Simulation summary

Crystal & Space group & Case & Functional & Remark & Highest optical phonon frequency at Γ [cm^-1] & expt. \\
\hline
Ca2CuPtN & P4/mmm & - & PET-OMat-S (machine-learned potential) & without LO-TO splitting & 693 & - \\
Ra$_{2}$YMoO$_{6}$ & No. 225 & biaxially strained by +1.5% in the (001) plane, cell otherwise fixed & r²SCAN & without LO-TO splitting & 720 & - \\
BaCu$_{2}$Se$_{2}$ & No. 139 & - & r²SCAN & without LO-TO splitting & 182 & - \\
SrGe2 & I41/amd & - & vdW-DF2 & without LO-TO splitting & 185 & - \\
SC16 GaAs & Pa-3 & +2.25% biaxial strain in the (111) plane, other dimensions held & GFN1-xTB (tight binding) & without LO-TO splitting & 224 & unstrained GaAs (F-43m): highest zone-centre phonon 267.5 cm⁻¹ (zone-centre TO phonon) \\
V2Pt3Ir3 & P-6m2 & - & PBEsol & without LO-TO splitting & 251 & - \\
RbCrS$_{2}$ & No. 160 & - & PBEsol & without LO-TO splitting & 314 & - \\
SiF$_{4}$ (silicon(IV) fluoride) & No. 217 & P = 4 GPa & rVV10 & without LO-TO splitting & 929 & - \\